{"compound": "In4NP2Sb", "space_group": "Pm", "method": "DFT (PBEsol)", "volume [Å³/atom]": 24.6}
{"compound": "Cd₂Hg₂ZnSe₅", "space_group": "#119", "system": "uniaxial strain ε = +1% along [001]", "method": "HSE06 hybrid DFT", "mean transverse strain [%]": -0.417}
{"compound": "Cu₄Ag₂PdIn₃Sn₂", "space_group": "#6", "system": "+3% uniaxial deformation along [001], cell otherwise fixed", "method": "r2SCAN meta-GGA", "remark": "doubtful", "energy relative to the unstrained cell [meV/atom]": 4.969}
{"compound": "Hf2ZrGeO8", "space_group": "C2/m", "method": "G0W0+BSE", "refractive index at 589 nm with excitons": 2.059}
{"compound": "Bi₂RuAlO₆", "space_group": "#148", "method": "WC", "density of states within about 0.2 eV of the Fermi level [states/eV per atom]": 0.458, "spin polarisation near the Fermi level [%]": -85.95, "largest spin moment on one atom [μB]": 0.693}
{"compound": "BeHgZnCdS4", "space_group": "Cm", "method": "BEEF-vdW", "electron effective mass [m_e]": 0.16}
{"compound": "NaHf2N3", "space_group": "P-3m1", "method": "BEEF-vdW", "volume [Å³/atom]": 12.8}
{"compound": "Al₄ZrGeO₁₀", "space_group": "#38", "method": "r2SCAN meta-GGA", "theoretical band gap [eV]": 4.72}
{"compound": "tarbuttite (HZn₂PO₅)", "method": "DFT (PBEsol)", "formation energy [eV/atom]": -1.81}
{"compound": "epsilon-Cu3Sn", "space_group": "Pmmn", "expt.": "volume = 14.05 Å³/atom (diffraction)", "method": "HSE06 hybrid DFT", "volume [Å³/atom]": 14.4}
{"compound": "TeAsCl", "space_group": "#156", "method": "r2SCAN+D3(BJ)", "theoretical band gap [eV]": 1.30}
{"compound": "Mg₂ZrPbO₆", "space_group": "#146", "system": "+3% (0001) biaxial strain, out-of-plane dimension fixed", "method": "DFT (PBEsol)", "energy relative to the unstrained cell [meV/atom]": 22.15, "mean in-plane stress, positive in tension [GPa]": 9.849}
{"compound": "Sn₃PdNi₁₂", "space_group": "#123", "method": "MACE-MPA-0 (machine-learned potential)", "remark": "without LO-TO splitting", "highest zone-center phonon [cm-1]": 241}
{"compound": "Sr₂AsI", "space_group": "#166", "method": "HISS", "elastic Debye temperature [K]": 204.3}
{"compound": "MoNi₉Bi₂", "space_group": "#123", "method": "MACE-MPA-0 (machine-learned potential)", "volume [Å³/atom]": 13.3}
{"compound": "bromoform (CHBr₃)", "space_group": "#173", "system": "under 1.5 GPa pressure", "method": "DD-RSH-CAM", "theoretical smallest direct gap [eV]": 6.539}
{"compound": "ordered Ga₀.₈Al₀.₂As", "space_group": "#82", "method": "GFN1-xTB (tight binding)", "volume [Å³/atom]": 23.5}
{"compound": "TaCu₈", "space_group": "#139", "method": "SevenNet-0 (machine-learned potential)", "elastic constant C44 [GPa]": 50.27, "Poisson's ratio (Hill average)": 0.383, "longitudinal speed of sound in a polycrystal [km/s]": 4.172, "transverse speed of sound in a polycrystal [km/s]": 1.816, "elastic Debye temperature [K]": 262.9}
{"compound": "ScWMo₄", "space_group": "#12", "system": "uniaxial strain ε = +2% along [001]", "method": "PET-MAD-S 1.6 (machine-learned potential)", "energy relative to the unstrained cell [meV/atom]": 4.991, "uniaxial stress, positive in tension [GPa]": 4.922}
{"compound": "SnSi₅C₃Ge₃", "space_group": "#156", "method": "DFT-LDA", "remark": "doubtful", "density of states within about 0.4 eV of the Fermi level [states/eV per atom]": 0.232}
{"compound": "NbV₂Si", "space_group": "#40", "system": "+1% (100) biaxial strain, out-of-plane dimension fixed", "method": "DFT (PBEsol)", "density of states within about 0.2 eV of the Fermi level [states/eV per atom]": 1.437, "energy relative to the unstrained cell [meV/atom]": 4.342, "mean in-plane stress, positive in tension [GPa]": 4.401}
{"compound": "Sr₂AgCd", "space_group": "#11", "method": "DFT (PBEsol)", "remark": "without LO-TO splitting", "highest zone-center phonon [cm-1]": 123}
{"compound": "LaAlP₂O₆", "space_group": "#166", "system": "under 10 GPa pressure", "method": "HSE06 hybrid DFT", "volume [Å³/atom]": 10.8}
{"compound": "K3AsP2", "space_group": "C2/c", "system": "+1.6% uniaxial strain along [100], other dimensions held", "method": "HSE06 hybrid DFT", "electron effective mass [m_e]": 2.07}